Computed values

WMo3S8 (space group P-6m2), Bi substituting for S (site 1 of 4), 1 in 24 / PBE (remark: doubtful) / total magnetic moment per cell 0.495 μB / max. atomic spin moment ms 0.091 μB
CsCl-type CuY(110) surface, slab thickness = 12.1 Å / PBE / density of states within about 0.2 eV of the Fermi energy 0.735 states/eV per atom
GaAlO3 (space group R3m) / HSE06@PBE / theoretical minimum direct energy gap 4.684 eV; vs experimental value: GaAlO3 (alloy, R-3c): band gap = 6.45 eV (film, XPS energy-loss onset)
HgZrS3 (space group R-3c) / WC (remark: doubtful: it includes the strain energy of another functional's geometry) / E_form -0.99 eV atom⁻¹
Nb3Au2 (space group I4/mmm) / PBEsol / a-axis length 3.371 angstrom / c 15.15 angstrom / crystal density 12.98 g/cm³ / avg. NN distance rNN 2.821 angstrom / minimum distance between any two atoms 2.819 angstrom; vs experimental value: a = 3.38, c = 15.18 Å (diffraction)
CdSnTe₄Tl₂(100) surface (space group I-42m), slab thickness = 8.7 Å / SevenNet-0 (machine-learned potential) / E_surf 0.05 J m-2
MoNbS₃Se (space group P3m1) / LDA / density of states within about 0.4 eV of the Fermi energy 0.381 states/eV per atom
GeMg₄Si (space group R-3m), neutral Si vacancy (VSi), +1.6% biaxial strain in the (0001) plane (cubic {111}), 24-atom supercell / PBE / mean outward relaxation of the nearest neighbours around the defect -0.035 angstrom / largest host-atom relaxation distance 0.089 angstrom
C₂ScTa (space group R-3m) / PBE+SOC / density of states within about 0.4 eV of the Fermi energy 0.155 states/eV per atom
ferroelectric LiNbO₃ (space group R3c) / PBE0 / theoretical band gap 5.73 eV; vs experimental value: optical gap = 3.95 eV (taking the gap as indirect, at an unstated temperature, by optical absorption, on a near-stoichiometric single crystal)
Ta2NbSi6 (space group C222), (001) surface, 19.7 Å film / PBEsol / workfunction 4.24 eV
HfTiCSi (space group Pmn21), O substituting for C, 25% O / PBEsol / a-axis length 3.036 angstrom / lattice constant b 6.943 angstrom / c 5.341 angstrom / ⟨dNN⟩ (dopant site, 7-fold coordination) 2.361 angstrom / volumetric strain based on volume per atom 4.539 %
GeO₄Si(010) surface (space group Cmmm), slab thickness = 6.1 Å / PBE+D3(BJ) (remark: doubtful: it includes the strain energy of another functional's geometry) / E_surf 1.07 J m-2
InMg(110) surface (space group P4/mmm), slab thickness = 13.9 Å / PBE / E_surf 0.56 J m-2
rocksalt NTi, Cl-for-N substitution (ClN), site fraction 1/16 / PBE (remark: doubtful: it includes the strain energy of another functional's geometry) / substitutional energy 3.98 eV
S₂W, P-for-S substitution (PS) in a sheet, site fraction 1/24 / HSEsol (remark: doubtful: the step to a band edge, which was taken from another method's bands, may not hold here) / electron affinity χ 5.86 eV
MnBi2Te4 (space group R-3m), sheet, 1 layer / vdW-DF-cx / E_form -0.10 eV atom⁻¹
zincblende AlAs (space group F-43m), neutral As vacancy (VAs), 32 atoms per supercell / PBEsol+D3(BJ) / total magnetic moment per cell 0.926 μB / max. atomic spin moment ms 0.157 μB
Co₂MoSi₂V(100) surface (space group Pmn2₁), slab thickness = 5.3 Å / PBEsol / workfunction 4.89 eV
LiAg4Cl5 (space group P-1) / PBE+D4 / average volume per atom 20.4 Å^3/atom
PtPd2NiSi2 (space group P-4m2) / BLYP / density of states within about 0.4 eV of the Fermi energy 0.421 states/eV per atom
As₂NbTa(010) surface (space group Imm2), slab thickness = 3.4 Å / LDA / VBM depth below vacuum 5.16 eV
AlAs₃Ga₂ (space group P3m1) / PBE / a-axis length 4.072 angstrom / c 9.965 angstrom / crystal density 4.540 g/cm³ / avg. NN distance rNN 2.490 angstrom / minimum distance between any two atoms 2.484 angstrom
Ge₂NiRu (space group P2₁/m) / r2SCAN / density of states within about 0.2 eV of the Fermi energy 0.376 states/eV per atom
CInMgZr (space group P-6m2), neutral In-on-Mg antisite defect (InMg), relative to the pure elements, supercell of 32 atoms / rev-vdW-DF2 (remark: doubtful: it includes the strain energy of another functional's geometry) / ΔEf 0.77 eV
Hf₃O₈Zr (space group P1), neutral Hf vacancy (VHf) (site 1 of 3), relative to the pure elements, supercell of 24 atoms / MS2 (remark: doubtful: it includes the strain energy of another functional's geometry) / ΔEf 15.48 eV
NiTi (space group P4/mmm) / PBE / crystal density 6.503 g/cm³ / avg. NN distance rNN 2.606 angstrom / average distance from Ti to its 12 nearest neighbors 2.733 angstrom / average distance from Ni to its 12 nearest neighbors 2.733 angstrom; vs experimental value: NiTi (phase not stated): density = 6.45 g/cm³ (55-Nitinol, near-equiatomic)
As₃In₄P (space group Pmm2), neutral interstitial F atom (Fᵢ), relative to the pure elements, supercell of 32 atoms / LDA / ΔEf -2.48 eV
CdMgO₄Zn₂(11-20) surface (space group P3m1), slab thickness = 6.5 Å / LDA / avg. NN distance rNN 1.918 angstrom / distance between the top and bottom atomic planes of the slab 5.535 angstrom / minimum distance between any two atoms 1.834 angstrom
CoCuNi₂(110) surface (space group P4mm), slab thickness = 7.1 Å / LDA (remark: doubtful: it includes the strain energy of another functional's geometry) / E_surf 3.06 J m-2
wurtzite OZn (space group P6₃mc) / PBE / average volume per atom 12.3 Å^3/atom; vs experimental value: volume = 11.90 Å³/atom (298 K, diffraction)
N₂TaV(11-20) surface (space group P-6m2), slab thickness = 8.6 Å / PBE / avg. NN distance rNN 2.050 angstrom / distance between the top and bottom atomic planes of the slab 7.161 angstrom / minimum distance between any two atoms 1.924 angstrom